crystal & symmetry & case & method & remark & volume per atom [A^3/atom] & experiment \\
\hline
AgYSSe & #35 & - & r2SCAN+SOC & - & 23.2 & - \\
YPt2Al3 & P6/mmm & - & GGA-PBEsol & - & 17.2 & - \\
W2CoB2 & Immm & - & GGA-PBEsol & - & 10.1 & volume 10.26 Å³/atom (diffraction) \\
SrIrSn & P4/nmm & - & HISS & - & 25.4 & - \\
TaFeTeSe$_2$ & #6 & - & HSE06+D3(BJ) & not the ground state & 22.1 & - \\
SbNO & #24 & - & HSE06 & - & 20.6 & - \\
Ca$_4$AsSeSCl & #119 & -0.5% [100] uniaxial strain & r²SCAN & - & 25.1 & - \\
AgSc$_5$Se$_8$ & #216 & - & r2SCAN+D3(BJ)-ATM & - & 25.0 & - \\
CdAu$_2$SiTe$_4$ & #82 & - & GGA-PBEsol & - & 30.1 & - \\
CsCl-type ZrRu & - & - & r²SCAN & - & 17.3 & volume 17.16 Å³/atom (diffraction) \\
Tl$_2$VF$_4$ & #139 & (001) plane strained biaxially by +1.6% & HSE06 & - & 18.0 & - \\
Cd2Fe3Si & R-3m & +2.4% biaxial strain in the (0001) plane & mBEEF & - & 15.0 & - \\
CuSiO$_3$ & #51 & - & r2SCAN+D3(BJ) & not the ground state & 11.2 & CuSiO3 (R-3): volume 15.50 Å³/atom (diffraction) \\
SnHgSe & #156 & - & r2SCAN+SOC & - & 28.2 & - \\
Al$_3$InP$_4$ & #115 & under 2 GPa & GFN1-xTB (tight binding) & - & 22.1 & - \\
3R-MoS$_2$ & - & +1% [0001] uniaxial strain & rev-vdW-DF2 & - & 17.9 & unstrained MoS2 (R3m): volume 17.68 Å³/atom (diffraction) \\